Computed values

formula, symmetry, system, functional, result, expt.
Cd3SSeTe, P3m1, "+3% biaxial strain in the (0001) plane, other dimensions held", Stillinger-Weber (force field), E_strain 18.37 meV/atom; avg. in-plane stress (+ = tension) 3.300 GPa, -
KFeTi3O8, Cm, -, r²SCAN, largest local magnetic moment (spin contribution) 4.100 Bohr magnetons, -
K2NiF4-type ZrBa2O4, -, -, GGA-PBEsol, lowest Γ-point phonon frequency excluding acoustic modes (imaginary reported as negative) 82.74 cm⁻¹; ⟨ε∞⟩ 4.574; n∞ (orientational average) 2.139; birefringence (ne − no) 0.033, -
RbLiS2, P3m1, -, GGA-PBE, calculated minimum direct band gap 1.207 eV, -
LaYTa2O8, C2, -, GGA-PBE, hole effective mass (harmonic mean over directions) 2.132 mₑ, -
KPd2O3, R-3m, -1% biaxial strain in the (0001) plane, GGA-PBE, calculated minimum direct band gap 0.532 eV, -
Cs4ClBr3, #65, -, PBE+D4, electron effective mass m* 0.33 mₑ, -
Cu4ICl3, #215, -1% equibiaxial strain in (111), r²SCAN, lowest Γ-point phonon frequency excluding acoustic modes (imaginary reported as negative) 35.82 cm⁻¹, -
body-centered cubic Co, -, -, CHGNet 0.3.0 (machine-learned potential), cell volume per atom 11 Å³/atom, Co (Fm-3m): volume 11.17 Å³/atom (diffraction)
W6TaTi, #47, -, GGA-PBEsol, formation enthalpy -0.1 eV per atom, -
CuGaI4, I-4, "+2.25% biaxial strain in the (001) plane, other dimensions held", GGA-PBE, E_strain 1.413 meV/atom; avg. in-plane stress (+ = tension) 0.186 GPa, -
GaCuBTe4, #82, under uniaxial strain of -1% in the [001] direction, PET-OMAD-S (machine-learned potential), cell volume per atom 25 Å³/atom, -
cubic ZrO2, -, -, GGA-PBE, calculated minimum direct band gap 3.750 eV, "ZrO2 (monoclinic, P21/c): smallest direct gap 5.3 eV (electron energy loss spectroscopy)"
Ge4SeS7, -, nanosheet, GGA-PBEsol, "mean NN distance 2.414 angstrom; vertical distance between the top and bottom atoms 2.941 angstrom; lattice parameter a 6.834 angstrom; ⟨dNN⟩ (Ge site, 6-fold coordination) 2.423 angstrom", -
LiCr4Mn3O12, Im-3, -, PBE+U, formation enthalpy -2.1 eV per atom, -
PbSbAsO6, #149, +2% equibiaxial strain in (0001), GGA-PBE, lattice parameter a 5.290 angstrom; length of lattice vector c 5.403 angstrom; crystal density 6.338 g/cm³; mean NN distance 1.993 angstrom; distance from lead to the closest atom in its first coordination shell 2.604 angstrom; longest Pb–neighbour distance in the first coordination sphere 2.604 angstrom, -